First-principles data

| Crystal | Symmetry | System | Theory | Remark | Result | observed |
|---|---|---|---|---|---|---|
| ferroelectric sodium nitrite | - | - | DFT (PBEsol) | - | elastic constant C33 63.9 GPa; elastic constant C44 12.5 GPa; elastic constant C66 10.1 GPa | - |
| α-arsenic | - | - | optB88-vdW | - | lattice constant a 3.806 Å; lattice constant c 11.002 Å | a = 3.754, c = 10.52 Å |
| Zr5Sn3 | P63/mcm | - | revPBE | - | lattice constant a 8.580 Å; lattice constant c 5.834 Å | a = 8.461 Å (Mn5Si3 type) |
| CoGa2O4 | Imma | - | rev-vdW-DF2 | - | formation energy -1.62 eV/atom | - |
| Li2ZrF6 | P-31m | - | MS2 | - | volume 11.0 Å³/atom | volume = 11.09 Å³/atom (diffraction) |
| platinum diselenide | P-3m1 | - | HSE06 hybrid DFT | it relaxed far from the starting structure | lattice constant a 3.684 Å; lattice constant c 6.480 Å | a = 3.72, c = 5.06 Å (CdI2 type (C6)) |
| Al3 H6 K1 O14 S2 | R-3m | - | revPBE+D3 | - | volume 9.4 Å³/atom | volume = 9.42 Å³/atom (diffraction) |
| ErBiW2O9 | Pnma | on the r2SCAN structure | DD-r2SCANH | 4f levels left out | calculated least direct gap 5.13 eV | - |
| Pb3 Zr5 | P63/mcm | - | r2SCAN0 | - | volume 23.2 Å³/atom | volume = 23.04 Å³/atom (diffraction) |
| monoclinic aluminum molybdate | - | - | revPBE+D3 | D3 may have made this false; of the electrons alone, at long wavelengths | refractive index 1.81; birefringence 0.0243 | - |
| Mn1 O4 Pb2 | P-421c | - | HSE06 hybrid DFT | - | calculated band gap 2.43 eV | - |
| reedmergnerite (NaSi3BO8) | - | - | revPBE+D3 | - | formation energy -2.58 eV/atom | - |
| Ba1 Hg1 Se2 | Pmc21 | - | r2SCANh | - | lattice constant a 4.400 Å; lattice constant b 15.029 Å; lattice constant c 7.678 Å | a = 4.358, b = 14.881, c = 7.59 Å (153 K, diffraction, on the paper's own axes) |
| LaB4 | P4/mbm | - | optB86b-vdW | - | formation energy -0.60 eV/atom | - |
| Ba2 Cl2 Cu3 O4 | I4/mmm | - | rVV10 | - | lattice constant a 5.583 Å; lattice constant c 13.862 Å | a = 5.519, c = 13.834 Å (single crystal, single-crystal X-ray diffraction) |
| CuMnO2 | C2/m | - | DFT-LDA | - | elastic constant C33 598 GPa; elastic constant C44 45.7 GPa; elastic constant C66 84.0 GPa | - |
| Ba1 Ga2 O8 Si2 | C2/c | - | DFT (PBE) | - | electronic permittivity 2.84 | - |
| γ-silicon nitride | Fd-3m | - | r2SCAN+D3 | - | lattice constant a 7.706 Å | a = 7.8 Å (γ, powder, X-ray diffraction) |
| yttrium gallium garnet (Y3Ga5O12) | - | on the r2SCAN structure | DD-r2SCANH with spin-orbit coupling | - | calculated band gap 6.59 eV | optical gap = 5.5 eV (295 K, absorption onset) |
| Al3 H3 Mn2 O14 Si3 | P21/m | - | MS2 | - | bulk modulus 144 GPa | - |
| α-tellurium dioxide | P41212 | on the r2SCAN structure | r2SCANh | - | calculated band gap 4.11 eV | optical gap = 3.75 eV (α) |
| Ca3 Fe2 O12 Si3 | Ia-3d | - | DFT (PBEsol) | - | calculated band gap 0.90 eV | - |
| cubic dysprosium oxide | - | - | revPBE | - | volume 15.5 Å³/atom | volume = 15.01 Å³/atom (diffraction) |
| rubidium calcium fluoride | Pm-3m | - | rev-vdW-DF2 | - | calculated least direct gap 6.63 eV | band gap = 10.9 eV |